Calculated properties

In the lab, C14H24Si2 (C2/m) at ambient pressure shows a volume of 10.27 Å³/atom (173 K, diffraction).
Task: estimate the rVV10 result for C$_{14}$H$_{24}$Si$_{2}$ in C2/m, no. 12 (at 1.5 gigapascals).
Answer: mean atomic volume 8.7 Å^3/atom

Task: estimate the HSEsol result for the lithium ytterbium selenide LiYbSe$_{2}$ in R-3m, no. 166.
Answer: conduction-band effective mass 0.38 m_0

Task: estimate the r²SCAN+D3(BJ) result for the indium aluminum gallium selenide In$_{2}$AlGaSe$_{6}$ in R3m, no. 160 (under uniaxial strain of -1.5% in the [11-20] direction).
Answer: conduction-band effective mass 0.16 m_0

Task: estimate the HSE06 result for Mg$_{2}$Zn$_{3}$SSe$_{4}$ in R3m, no. 160.
Answer: mean atomic volume 23.7 Å^3/atom

Task: estimate the PBEsol result for CsGeSb in P6$_{3}$mc, no. 186.
Answer: lowest zone-centre optic mode frequency (negative when imaginary) 36.60 cm^-1

Task: estimate the PBEsol result for the calcium chromium oxide Ca$_{3}$Cr$_{2}$O$_{7}$ in I4/mmm, no. 139 (remark: not the ground state).
Answer: lowest zone-centre optic mode frequency (negative when imaginary) 85.47 cm^-1

Task: estimate the PBEsol result for Cu6Ge in R-3m.
Answer: ΔH$_{f}$ 0.01 eV/atom

Q: What does OFR2 give for the Ta-Ru-Co-Ga compound TaRuCoGa in F-43m, no. 216 ((111) in-plane biaxial strain of +1%)?
A: The total magnetic moment per atom is 0.25 μB/atom.

Task: estimate the r²SCAN+SOC result for NaSbF$_{6}$ in Fm-3m, no. 225.
Answer: calculated band-gap energy 6.11 eV

Q: What does r2SCAN give for the aluminum bismuth oxide Al$_{2}$BiO$_{5}$ in C2/c, no. 15?
A: The ΔH$_{f}$ is -2.35 eV/atom.

Task: estimate the LDA result for ReF6 in R-3 (at 4 GPa).
Answer: mean density of states in a window of roughly ±0.2 eV centred on E$_{F}$ 0.933 states/eV per atom, spin polarisation of the electronic states near the Fermi level 94.64 % and maximum spin magnetic moment on a single atom 0.683 Bohr magnetons

Task: estimate the HSE06 result for Y$_{2}$Al$_{3}$BN$_{6}$ in R3, no. 146.
Answer: calculated smallest valence-to-conduction band gap at the same k-point 3.840 eV

Q: What does r2SCAN give for Cu$_{2}$B$_{2}$S$_{3}$Se in Pc, no. 7?
A: The min. S–1NN distance is 1.930 angstrom and the maximum distance from S to its first-shell neighbors is 1.980 angstrom.

Q: What does MS0 give for La$_{2}$GeBr$_{2}$ in P-3m1, no. 164 (remark: doubtful: it includes the strain energy of another functional's geometry)?
A: The ΔH$_{f}$ is -1.67 eV/atom.

Task: estimate the r2SCAN result for the Mo-Ru-Ir-Co compound Mo$_{2}$Ru$_{3}$IrCo$_{2}$ in Pmm2, no. 25.
Answer: mean atomic volume 13.3 Å^3/atom

Q: What does EAM (force field) give for the Mo-Fe compound MoFe$_{5}$ in P-62m, no. 189?
A: The elastic stiffness constant C$_{11}$ is 76.65 GPa, the elastic stiffness constant C$_{12}$ is 222.6 GPa, the elastic stiffness constant C$_{13}$ is 51.93 GPa, the elastic stiffness constant C$_{33}$ is 202.0 GPa and the elastic stiffness constant C$_{44}$ is 15.31 GPa.

Q: What does HSE06 give for the Ca-Rh compound Ca$_{2}$Rh in Fm-3m, no. 225?
A: The calculated band-gap energy is 0.00 eV.

Q: What does PBEsol+DMFT give for Ti4SnSiN2 in P-6m2?
A: The largest paramagnetic-state d-shell local moment at long times is 0.135 Bohr magnetons, the largest equal-time local magnetic moment of any d shell is 1.577 Bohr magnetons and the quasiparticle mass enhancement 1/Z is 1.183.

Q: What does PBEsol give for the Pd-Li-Cu compound Pd$_{7}$LiCu$_{4}$ in Pmm2, no. 25?
A: The density is 10.38 g/cm³, the nearest-neighbor distance averaged over all atoms is 2.587 angstrom, the lattice constant a is 2.706 angstrom, the lattice parameter b is 8.011 angstrom, the lattice parameter c is 7.424 angstrom and the avg. NN distance at the Pd site (12 neighbors) is 2.685 angstrom.

Task: estimate the HSE06 result for the Ti-Fe-Au compound Ti$_{5}$Fe$_{4}$Au in P4/mmm, no. 123.
Answer: ΔH$_{f}$ -0.03 eV/atom

Task: estimate the r2SCAN result for Pb$_{3}$Ti$_{2}$O$_{5}$F$_{4}$ in I4/mmm, no. 139 (at 16 gigapascals).
Answer: lattice constant a 3.824 angstrom, lattice parameter c 22.22 angstrom, density 8.926 g/cm³, nearest-neighbor distance averaged over all atoms 2.112 angstrom, min. O–1NN distance 1.896 angstrom and maximum distance from O to its first-shell neighbors 1.913 angstrom

Task: estimate the HSE06 result for LaMnSbO$_{6}$ in P312, no. 149 ((0001) in-plane biaxial strain of -2%).
Answer: total magnetic moment per atom 0.33 μB/atom

Q: What does MGGAC give for the vanadium germanide VGe$_{2}$ in P6$_{2}$22, no. 180 ((0001) in-plane biaxial strain of -2%) (remark: doubtful: the average over energy may be far from the value at the Fermi level itself, and can even change the other way)?
A: The mean density of states in a window of roughly ±0.2 eV centred on E$_{F}$ is 0.584 states/eV per atom.

Q: What does PBEsol give for Zr$_{2}$Fe$_{2}$RhPdAl$_{2}$ in P-4m2, no. 115 (at the lattice parameters of Ti$_{2}$Fe$_{2}$RhPdAl$_{2}$)?
A: The mean density of states in a window of roughly ±0.2 eV centred on E$_{F}$ is 0.465 states/eV per atom.